First-principles data

compound & symmetry & system & theory & result & experiment \\
\hline
Ba$_{2}$SrTi$_{3}$O$_{9}$ & Cmmm, No. 65 & -1.2% uniaxial strain parallel to [100] & r2SCAN meta-GGA & lattice constant a 5.551 Å; b-axis lattice constant 16.87 Å; c 3.982 Å; ρ$_{calc}$ 5.787 g/cm³; avg. NN distance r$_{NN}$ 2.135 Å; minimum first-shell coordination distance d$_{min}$ of Ti 1.963 Å & - \\
SrFe$_{2}$ZrO$_{6}$ & P4/mmm, No. 123 & at 6 GPa & DFT-LDA & lattice constant a 3.628 Å; c 7.310 Å; ρ$_{calc}$ 6.672 g/cm³; avg. NN distance r$_{NN}$ 1.958 Å; minimum first-shell coordination distance d$_{min}$ of O 1.814 Å; distance from oxygen to the furthest atom in its first coordination sphere 1.841 Å & - \\
GeSi2N4 & Pm & -2.25% biaxial strain in the (010) plane & DFT (PBE) & lattice constant a 7.610 Å; b-axis lattice constant 3.015 Å; c 7.639 Å; ρ$_{calc}$ 4.030 g/cm³; avg. NN distance r$_{NN}$ 1.737 Å; minimum first-shell coordination distance d$_{min}$ of Ge 1.808 Å & - \\
La2NiZnSb4 & P-4m2 & -1.6% biaxial strain in the (110) plane & DFT (PBEsol) & lattice constant a 4.312 Å; c 10.16 Å; ρ$_{calc}$ 7.816 g/cm³; avg. NN distance r$_{NN}$ 2.867 Å; minimum first-shell coordination distance d$_{min}$ of Ni 2.648 Å; distance from nickel to the furthest atom in its first coordination sphere 2.648 Å & - \\
manganese dichloride & C2/m, No. 12 & biaxial ε$_{∥}$ = -3.6%, (001) plane & rVV10 & lattice constant a 6.153 Å; b-axis lattice constant 3.561 Å; c 6.287 Å; ρ$_{calc}$ 3.211 g/cm³; avg. NN distance r$_{NN}$ 2.520 Å; minimum first-shell coordination distance d$_{min}$ of Cl 2.520 Å & unstrained MnCl2 (hexagonal, R-3m): density = 2.98 g/cm³ (298 K) \\
Fe$_{8}$Co$_{5}$Pd$_{3}$ & Cmm2, No. 35 & biaxial ε$_{∥}$ = -1.5%, (001) plane & DFT (PBE) & lattice constant a 5.440 Å; b-axis lattice constant 8.284 Å; c 8.720 Å; ρ$_{calc}$ 8.963 g/cm³; avg. NN distance r$_{NN}$ 2.442 Å; minimum first-shell coordination distance d$_{min}$ of Fe 2.395 Å & - \\
InFeCrO$_{4}$ & R3m, No. 160 & - & DFT (PBE) & lattice constant a 3.383 Å; c 25.93 Å; ρ$_{calc}$ 5.557 g/cm³; avg. NN distance r$_{NN}$ 2.011 Å & - \\
gallium(II) sulfide & R$\bar{3}$m, No. 166 & -2% uniaxial strain parallel to [1$\bar{1}$00] & PBE+D3(BJ) & lattice constant a 3.568 Å; c 23.16 Å; ρ$_{calc}$ 3.921 g/cm³; avg. NN distance r$_{NN}$ 2.342 Å; minimum first-shell coordination distance d$_{min}$ of S 2.342 Å; distance from sulfur to the furthest atom in its first coordination sphere 2.355 Å & unstrained GaS (3-layer polytype, R-3m): a = 3.605, c = 23.45 Å (powder X-ray diffraction); unstrained GaS (hexagonal (lamellar), P63/mmc): density = 3.86 g/cm³ \\
Pb$_{2}$ZrTaO$_{6}$ & P4/mmm, No. 123 & biaxial ε$_{∥}$ = -1.5%, (001) plane & r2SCAN meta-GGA & lattice constant a 5.734 Å; c 4.149 Å; ρ$_{calc}$ 9.527 g/cm³; avg. NN distance r$_{NN}$ 2.182 Å; minimum first-shell coordination distance d$_{min}$ of O 1.973 Å; distance from oxygen to the furthest atom in its first coordination sphere 2.081 Å & - \\
CsRbSr$_{2}$Cl$_{6}$ & Amm2, No. 38 & biaxial ε$_{∥}$ = +0.5%, (001) plane & r2SCAN meta-GGA & lattice constant a 10.87 Å; b-axis lattice constant 4.350 Å; c 14.10 Å; ρ$_{calc}$ 3.020 g/cm³; avg. NN distance r$_{NN}$ 2.987 Å; minimum first-shell coordination distance d$_{min}$ of Sr 2.857 Å & - \\
tetralithium orthosilicate & P$\bar{1}$, No. 2 & - & DFT (PBEsol) & lattice constant a 5.001 Å; b-axis lattice constant 5.006 Å; c 7.493 Å; ρ$_{calc}$ 2.415 g/cm³; avg. NN distance r$_{NN}$ 1.786 Å & Li4SiO4 (P21/m): density = 2350 kg/m³ (298 K, theoretical density) \\
Ti$_{8}$C$_{5}$ & R$\bar{3}$m, No. 166 & biaxial ε$_{∥}$ = -1%, (11$\bar{2}$0) plane & DFT (PBEsol) & lattice constant a 6.037 Å; c 14.58 Å; ρ$_{calc}$ 4.759 g/cm³; avg. NN distance r$_{NN}$ 2.086 Å; minimum first-shell coordination distance d$_{min}$ of C 2.075 Å; distance from carbon to the furthest atom in its first coordination sphere 2.144 Å & unstrained Ti8C5 (trigonal ordered, R-3m): a = 6.115, c = 14.9 Å \\